Simulation summary

compound & space group & case & experimental value & theory & remark & result \\
\hline
Cu2S2Tl & I4/mmm, #139 & (101) surface plane, 10.7 Å film & - & r2SCAN meta-GGA & - & electronic density of states near the Fermi level (within about 0.2 eV) 0.503 states/eV per atom \\
Al2AsP & P3m1, #156 & Hg substitutional on Al (next to 3 As and 1 P), 1 in 18 & - & DFT (PBE) & - & substitution energy 2.15 eV \\
Al3Co3Ti2 & P-4m2, #115 & neutral Ti monovacancy (next to 8 Al and 4 Co), 32-atom cell & - & DFT (PBEsol) & - & electronic density of states near the Fermi level (within about 0.4 eV) 0.924 states/eV per atom \\
TaTe4 (tantalum tetratelluride) & P4/mcc, #124 & (100) surface plane, 19.8 Å film & - & DFT (PBE) & - & average nearest-neighbour interatomic distance 2.897 Å; film thickness (nucleus to nucleus) 17.48 Å; minimum nearest-neighbour distance 2.866 Å \\
Y5Ru2 & C2/c & - & formation enthalpy -191 kJ/mol, or -0.283 eV per atom (give or take 0.032, by direct-synthesis calorimetry) & PET-OMat-S (machine-learned potential) & - & E_form -0.33 eV/atom \\
KNa3 & Fm-3m & - & - & DFT (PBE) & - & calculated band gap Eg 0.00 eV \\
HfZrO4 (HZO) & I41/a, #88 & (110) surface plane, 7.1 Å film & - & HSE03 & - & calculated band gap Eg 4.93 eV \\
YTaO4 (yttrium tantalate) & P21, #4 & - & YTaO4 (P2/c): volume 12.21 Å³/atom (diffraction) & DFT (PBE) & - & atomic volume 12.1 Å³ per atom \\
ferroelectric lithium niobate & - & - & band gap 4.0 eV (trigonal) & revPBE & - & calculated widest DOS gap near the Fermi level EF 3.522 eV; calculated energy gap between occupied and unoccupied states 3.522 eV \\
zincblende boron phosphide & F-43m, #216 & (110) surface plane, 14.4 Å film & bulk BP (F-43m): band gap 2.0 eV (300 K) & HSE06 hybrid DFT & - & calculated band gap Eg 1.13 eV \\
CsHSO4 & P21/c & N substituting for O (site 3 of 4), 1 in 16 & - & DFT (PBEsol) & - & net spin magnetisation per cell 1 Bohr magnetons \\
B3 aluminum phosphide & - & - & - & GFN1-xTB (tight binding) & - & atomic volume 21.5 Å³ per atom \\
BiSbI6 & P312 & sheet, 1 layer & - & DFT-LDA & - & electron affinity (EA) 4.24 eV \\
WSi2 (tungsten disilicide) & - & thin (001)-oriented layer, about 12 Å thick, with As for the outermost Si & - & RPBE & - & calculated band gap Eg 0.00 eV \\
GeSb2Se2Te2 & R3m, #160 & isolated sheet, 2 layers & - & DFT-LDA & doubtful & work function 4.28 eV \\
C2Na2Pt & P-3m1, #164 & (11-20) surface plane, 9.1 Å film & - & DFT (PBE) & - & electron affinity (EA) 3.27 eV \\